Cs2LiYBr6 (Fm-3m) was studied in r²SCAN+rVV10, where its volume equals 32.9 Å3/atom. AgTaF6 (P42/mcm) was studied in hybrid DFT (HSE06), where its total magnetic moment per atom equals 0.00 μ_B/atom. Within DFT (r2SCAN), BaIrCd2 (Cmcm) is found to have a total magnetic moment per atom of 0.00 μ_B/atom. MnF3 (C2/c) was studied in DFT (HSE06), where its energy gap Eg of the HSE06 starting point for one-shot GW equals 2.38 eV. RbGeSb (P63mc) (no spin) was studied in r²SCAN+rVV10, where its density ρ equals 4.63 g cm⁻³ and its atomization energy per atom equals 2.88 eV/atom. Within DFT (r2SCAN), Na2CdGeO4 (Pc) is found to have a volume of 14.6 Å3/atom. Lu2Y2AgAu3 (I-4m2) was studied in DFT (r2SCAN), where its total magnetic moment per atom equals 0.00 μ_B/atom. Within PBEsol+DMFT at 600 K, paramagnetic, CoB2O4 (I-42d) (double counting: following, kelvin: 600) is found to have a paramagnetic DFT+DMFT gap of 5.7 eV, a DMFT long-time local moment along one axis in the paramagnetic state, maximum over sites of 2.9 Bohr magnetons and a highest DMFT-calculated instantaneous local moment along the quantization axis of 2.88 Bohr magnetons. Experiment gives Fe2B (I4/mcm) a density of 7.34 g/cm³ (298 K). Within DFT (PBE), Fe2B (Pnnm) is found to have a density ρ of 6.76 g cm⁻³, an energy relative to competing phases of 262 meV atom⁻¹, an atomization energy per atom of 5.41 eV/atom and a N(EF) of 0.63 per eV per atom. Cs2MnO2 (I4/mmm) (transition: Néel) was studied in r²SCAN+rVV10 fit to orders, where its θCW (fit to energies of magnetic configurations) equals -316 K, its spin-wave bandwidth from exchange constants fitted to magnetic orderings equals 30 meV and its magnon velocity vm by energy-mapping analysis equals 13.2 km/s. Within r²SCAN+U, CoTiCl5 (C2/m) is found to have a largest local moment of 2.67 Bohr magnetons, a magnetic polarization J of 0.00 T and a magnetic energy difference ΔE = E_other − EFM (lowest-energy other order) of -2 meV per magnetic atom. Within r²SCAN+U, KBaMo2O6 (I-4m2) is found to have an E_f of -2.38 eV/atom. T2-MgAl2C2 was studied in DFT (PBE), where its total magnetic moment per atom equals 0.00 μ_B/atom. Within DFT (r2SCAN), SiN (P-3m1) is found to have an E_f of -0.80 eV/atom. Na3TaO4 (C2/c) was studied in DFT (r2SCAN), where its volume equals 11.9 Å3/atom. KCuNiF6 (P4/nmm) was studied in DFT (r2SCAN) (remark: the magnetic order is undecided), where its total magnetic moment per atom equals 0.00 μ_B/atom. Y4Ni4Si7 (Cmcm) was studied in DFT (r2SCAN), where its volume equals 16.5 Å3/atom. Within DFT (r2SCAN), BaMnZnP2 (P4/nmm) is found to have a total magnetic moment per atom of 0.00 μ_B/atom. Within DFT (r2SCAN), BaZnGa (P6/mmm) is found to have a total magnetic moment per atom of 0.00 μ_B/atom. GeSbAsTe (R3m) was studied in vdW-DF3-opt2, where its volume equals 27.9 Å3/atom. Experiment gives Ba2YCu3O7 (Pmmm) a formation enthalpy of -2660 kJ/mol (solution calorimetry). Within DFT (PBE), orthorhombic Ba2YCu3O7 is found to have an E_f of -1.81 eV/atom. ZnZr2N2Cl4 (R-3m) was studied in hybrid DFT (HSE06), where its computed direct gap Eg^dir equals 3.22 eV. Within DFT (r2SCAN), Ta4PdSi (P4/mcc) is found to have a total magnetic moment per atom of 0.00 μ_B/atom. SrAu2Sn2 (P4/nmm) was studied in DFT (r2SCAN), where its bulk modulus K equals 70 GPa.